Calculated properties

[optB88-vdW] ordered InP0.6As0.4 (Imm2): computed band-gap energy = 0.00 eV; vs measured: InP0.6As0.4 (alloy, F-43m): band gap = 0.93 eV (film, 4 K, photoluminescence)
[SOGGA11] HfAuPtZn (F-43m): computed band-gap energy = 0.00 eV
[revPBE0] CuSi2P3 (Imm2), (100) biaxial strain, ε = -2%: computed band-gap energy = 0.87 eV
[WC] Ir7Ti (Fm-3m): computed band-gap energy = 0.00 eV
[HISS] ordered Sn0.2Ge0.1Si0.7 (Imm2): computed band-gap energy = 0.86 eV
[hybrid DFT (HSE06)] Al2VHf (I4/mmm): computed band-gap energy = 0.00 eV
[AM05] AgAu2Cu2 (C2/c): computed band-gap energy = 0.00 eV
[hybrid DFT (HSE06)] InLaSeS (Pm), lattice fixed to that of LaAlSeS: computed band-gap energy = 0.45 eV
[hybrid DFT (HSE06)] FrRbCu2Te2 (C2/m): computed band-gap energy = 1.27 eV
[PBE0] ordered In0.5Ga0.5Sb (P-4m2), 2:2 superlattice: computed band-gap energy = 1.02 eV; vs measured: In0.5Ga0.5Sb (alloy, F-43m): band gap = 0.43 eV
[AM05] ordered IrIn0.5Al0.5 (P4/mmm): computed band-gap energy = 0.00 eV
[HSEsol] InPd2Sr (P63/mmc): computed band-gap energy = 0.00 eV
[r2SCAN+SOC] Ni6CuNb (Cmmm), under 4 GPa: computed band-gap energy = 0.00 eV
[DFT (r2SCAN)] Ga4Cu2Fe (I4/mmm), (100) biaxial strain, ε = -1%: computed band-gap energy = 0.00 eV
[DD-r2SCANH] Bi2O2S (P-3m1), +2% biaxial strain in the (0001) plane, other dimensions held: computed band-gap energy = 2.35 eV
[hybrid DFT (HSE06)] Zn6S5Se (P3m1): computed band-gap energy = 2.78 eV
[hybrid DFT (HSE06)] CsRb3Se2 (P-4m2), on the lattice of CsRb3S2: computed band-gap energy = 2.73 eV
[DD-r2SCANH] cubic ZnTe, under 6 GPa: computed band-gap energy = 3.01 eV; vs measured: ZnTe (sphalerite, F-43m) at ambient pressure: band gap = 2.2 eV
[QSGW] Ga2AlP2Sb (Cm), (100) biaxial strain, ε = +2%: computed band-gap energy = 1.81 eV
[DD-RSH-CAM] ZnAg2SiSe3S (Pmn21): computed band-gap energy = 2.40 eV
[DD-r2SCANH] ZnLaLuSiO6 (R3): computed band-gap energy = 7.32 eV
[RS-DDH] ilmenite SnCdO3, (10-10) biaxial strain, ε = +2.4%: computed band-gap energy = 3.14 eV; vs measured: unstrained SnCdO3 (ilmenite, R-3): band gap = 3.07 eV
[rVV10] LaFAt2 (R3m): computed band-gap energy = 1.93 eV
[evGW0@r2SCAN] HfZrBa2O6 (Fm-3m): computed band-gap energy = 5.20 eV
[PBEsol+D3] In5As3SO2 (Pmm2), +1.6% uniaxial strain along [100], other dimensions held: computed band-gap energy = 0.00 eV
[hybrid DFT (HSE06)] ordered Na1.25Li0.75S (Pm): computed band-gap energy = 3.65 eV
[B1WC] ordered Ge0.5Sn0.5O2 (P2/c): computed band-gap energy = 3.17 eV
[HISS] SnGe4Si (Imm2), under 3 GPa: computed band-gap energy = 0.93 eV
[hybrid DFT (HSE06)] PbBaF6 (R-3), shear strain of +2.25% between the [1-100] and [0001] directions: computed band-gap energy = 5.38 eV
[optB88-vdW] Zr2TiS3Se3 (P3m1), lattice fixed to that of HfZr2S3Se3: computed band-gap energy = 0.37 eV
[r2SCAN+rVV10] La3CoSn (Pm-3m), +1.6% biaxial strain in the (111) plane: computed band-gap energy = 0.00 eV
[hybrid DFT (HSE06)] ordered SrTe0.5S0.5 (P4/mmm): computed band-gap energy = 2.76 eV